DFT results

Task: estimate the DFT (r2SCAN) result for KMoO4 (space group No. 88).
Answer: calculated band gap 0.00 eV

Task: estimate the DFT (r2SCAN) result for Ta2W2TiC5 (space group I4/mmm).
Answer: calculated band gap 0.00 eV

Task: estimate the r²SCAN+rVV10 result for AlGaO3 (space group No. 167).
Answer: calculated band gap 3.74 eV
As measured, AlGaO3 (alloy, R-3c) has a band gap of 6.45 eV (film, XPS energy-loss onset).

Q: What does optB86b-vdW give for C4MoNbTi2 (space group No. 10)?
A: The calculated band gap is 0.00 eV.

Task: estimate the hybrid DFT (HSE06) result for BiO6Sr2Ta (space group No. 25) (external pressure of 2 GPa).
Answer: calculated band gap 2.70 eV

Q: What does B3LYP give for CdTe (biaxially strained by +0.5% in the (110) plane)?
A: The calculated band gap is 1.85 eV.
In the lab, unstrained CdTe (F-43m) shows a band gap of 1.4 eV (298 K, direct).

Task: estimate the HSE06@PBE result for Ge4N4OS (space group Cm) (-1% uniaxial strain along [010]).
Answer: calculated band gap 4.13 eV

Task: estimate the LAK result for Fe4Co3Pt (space group Cmmm) (+2% uniaxial strain along [010]).
Answer: calculated band gap 0.00 eV

Task: estimate the TPSS result for ScIn3O6 (space group Cm).
Answer: calculated band gap 1.70 eV

Q: What does DFT (PBE) give for B20 NiSi (space group P213) (+4.5% uniaxial strain along [110])?
A: The calculated band gap is 0.00 eV.
Experimentally, unstrained NiSi (Pnma) has a band gap of 0 eV (metallic, no gap).

Task: estimate the PBE+D3(BJ) result for Bi2Sb2Se3Te3 (space group No. 8) (under +2.25% shear between [001] and [010]).
Answer: calculated band gap 0.00 eV

Q: What does r²SCAN+rVV10 give for Ta2WS6 (space group Cm)?
A: The calculated band gap is 0.00 eV.

Q: What does HSE06@PBE give for Li8ZrO6 (space group R-3) (+5.4% shear strain between [11-20] and [1-100])?
A: The calculated band gap is 6.90 eV.

Task: estimate the GW (G0W0@PBE) result for ordered Ge0.5Si0.5O2 (space group No. 14) (+1% uniaxial deformation along [100]).
Answer: calculated band gap 5.14 eV

Task: estimate the PBE0@PBE result for Ca3O6W (space group No. 148).
Answer: calculated band gap 5.94 eV
Measurements on Ca3O6W (P21/c) find a band gap of 3.6 eV (powder, diffuse reflectance).

Task: estimate the TASK result for ordered Ga0.5Al0.5Sb (space group No. 160).
Answer: calculated band gap 0.92 eV